First-principles data

When Bi substituting for Sb in Hf2GeSb in R3m (1 in 13) is calculated with DFT-HSE06, the density of states N(E) averaged over approximately E_F ± 0.4 eV is 0.408 states/eV per atom.
We ran PBEsol+SOC on the (10-10) surface of Co2Ni2Cu in P-3m1 (4.3 Å film) and found that its net magnetization is 0.96 μ_B/atom.
When the point defect Mg_Ge^{0} in MgAl2GeN4 in No. 6 (32-atom cell) is calculated with PBEsol+D3, the theoretical widest band gap in the vicinity of the Fermi level is 2.679 eV and the theoretical energy separation between the highest filled and lowest empty states is 0.021 eV.
When Hf substituting for Ti (14-fold site) in Ti4Ru5Al in P4/mmm (12.5% Hf) is calculated with HSE12s, the density of states N(E) averaged over approximately E_F ± 0.4 eV is 0.201 states/eV per atom.
We ran DFT-r2SCAN on the point defect V_Ti^{0} in ZrTiMo2Si4 in No. 25 (32-atom cell, from the pure elements) and found that its E_form is 2.74 eV.
When Li8Be4Sn3Ge in P-43m is calculated with MACE-MPA-0 (machine-learned potential), the aggregate shear-wave velocity V_S is 3.095 km/s and the elastic Debye temperature θ_D is 422.9 K.
We ran DFT-HSE06 on TiNbWAl in F-43m and found that its density of states N(E) averaged over approximately E_F ± 0.4 eV is 0.361 states/eV per atom.
We ran DFT-PBEsol on hexagonal ZrO(10-11) surface in No. 189 (10.4 Å film) and found that its work function Φ is 3.21 eV.
When La2Au3ZnGa4 in No. 115 is calculated with SOGGA, the density of states N(E) averaged over approximately E_F ± 0.4 eV is 0.468 states/eV per atom.
We ran DFT-PBEsol on LiMgPtSb(110) surface in No. 216 (9.1 Å film) and found that its density of states N(E) averaged over approximately E_F ± 0.2 eV is 0.150 states/eV per atom.
We ran SevenNet-0 (machine-learned potential) on Sr2AgCuO4 in No. 123 and found that its cell volume per atom is 14.5 Å³ per atom.
When a (101) film of BaMg (about 12 Å thick, with La for the outermost Ba) is calculated with HSEsol+SOC, the density of states N(E) averaged over approximately E_F ± 0.2 eV is 0.892 states/eV per atom.
We ran LAK on NaSbS2 in No. 12 and found that its theoretical energy band gap is 1.50 eV. Experimentally, NaSbS2 (C2/c) has an optical gap of 1.73 eV (at room temperature, by diffuse reflectance, on a powder).
We ran DFT-PBEsol on Zn substituting for Ni in LaNiO3 in Imma (1 in 8) and found that its density of states N(E) averaged over approximately E_F ± 0.4 eV is 0.316 states/eV per atom, its DOS spin polarization near E_F is -7.25 % and its largest local magnetic moment (spin contribution) is 0.208 μB.
We ran DFT-PBEsol on VNi2Al(110) surface in No. 123 (3.7 Å film) and found that its average nearest-neighbor distance ⟨d_NN⟩ is 2.406 Å, its slab thickness d between the centres of the outermost atoms is 2.346 Å and its shortest nearest-neighbor distance is 2.399 Å.
When CsAgCdTe2 in No. 119 is calculated with DFT-r2SCAN, the hole conductivity effective mass (directional harmonic mean) is 0.476 m0.
We ran DFT-HSE06 on RuNi2Cu in No. 160 (remark: doubtful: it includes the strain energy of another functional's geometry) and found that its formation energy per atom is 0.14 eV atom⁻¹.
We ran DFT-PBEsol on the point defect V_Ti^{0} in TiTaW2 in No. 99 (32-atom cell, from the pure elements) and found that its E_form is 3.49 eV.
When Sc8Hf2Zr in P-1 is calculated with DFT-HSE06, the density of states N(E) averaged over approximately E_F ± 0.4 eV is 1.116 states/eV per atom.
When the point defect Pb_Cd in cinnabar-phase CdTe (1 in 12) is calculated with r2SCAN0, the theoretical widest band gap in the vicinity of the Fermi level is 1.867 eV and the theoretical energy separation between the highest filled and lowest empty states is 1.867 eV. Experiment gives undoped CdTe (F-43m) a band gap of 1.45 eV (298 K).
When zeta′-Au5Sn is calculated with DFT-HSE06, the density of states N(E) averaged over approximately E_F ± 0.4 eV is 0.236 states/eV per atom.
We ran DFT-r2SCAN on UN in Fm-3m (remark: doubtful) and found that its polycrystalline P-wave velocity is 4.467 km/s, its aggregate shear-wave velocity V_S is 2.151 km/s and its elastic Debye temperature θ_D is 294.8 K. When UN (Fm-3m) is measured, the longitudinal speed of sound is 4.802 km/s (polycrystal, ultrasonic pulse-echo), the transverse speed of sound is 2.75 km/s (polycrystal, ultrasonic pulse-echo) and the Debye temperature is 232 K.
We ran r2SCAN+rVV10 on the point defect Cr_Sn in 4H-SnS2 (1 in 8) (remark: doubtful: the moment doesn't fit the electron count, so bands are partly filled on this k-mesh) and found that its theoretical widest band gap in the vicinity of the Fermi level is 0.882 eV and its theoretical energy separation between the highest filled and lowest empty states is 0.000 eV. In experiments on undoped SnS2 (4-layer polytype, P63mc), the band gap is 2.22 eV (optical absorption).
When NiAgIn2(010) surface in No. 44 (8.6 Å film) is calculated with HISS (remark: doubtful: the cells may differ in a second way, such as a distortion that only some of them made, so their differences needn't come from the stated change), the density of states N(E) averaged over approximately E_F ± 0.2 eV is 0.367 states/eV per atom.
When vacancy-ordered double perovskite Rb2ZrCl6(111) surface (11.7 Å film) is calculated with DFT-HSE06, the average nearest-neighbor distance ⟨d_NN⟩ is 2.700 Å, the slab thickness d between the centres of the outermost atoms is 8.826 Å and the shortest nearest-neighbor distance is 2.450 Å.
When trirutile Ta2VO6(100) surface (9.5 Å film) is calculated with r2SCAN+rVV10 (remark: not the ground state), the ionization potential is 5.19 eV.
When the point defect V_Ga^{0} (site 1 of 2) in Ga3AlP2Sb2 in No. 38 (32-atom cell) is calculated with DFT-HSE06, the theoretical energy separation between the highest filled and lowest empty states is 0.000 eV.
When the point defect V_K^{0} (next to 2 F and 4 H) in K4H3F in No. 221 (32-atom cell) is calculated with DFT-r2SCAN, the total magnetization of the cell is 0.999 μB and the largest local magnetic moment (spin contribution) is 0.067 μB.
When the point defect H_i^{0} in Nb10Ga3Sn3 in No. 1 (32-atom cell, from the pure elements) is calculated with PET-MAD-S 1.6 (machine-learned potential), the E_form is -0.31 eV.
When the point defect Si_Cr in CrIr3 in No. 221 (1 in 8) is calculated with PET-OMat-S (machine-learned potential), the substitution energy E_sub is 0.10 eV.
We ran r2SCAN+SOC on the point defect Cd_Ga in SrPtGa in No. 194 (1 in 8) and found that its density of states N(E) averaged over approximately E_F ± 0.4 eV is 0.527 states/eV per atom.
When the (110) surface of Cs2TaF2Br4 in C2/m (12.2 Å film) is calculated with DFT-r2SCAN, the γ_surf is 0.07 J/m^2.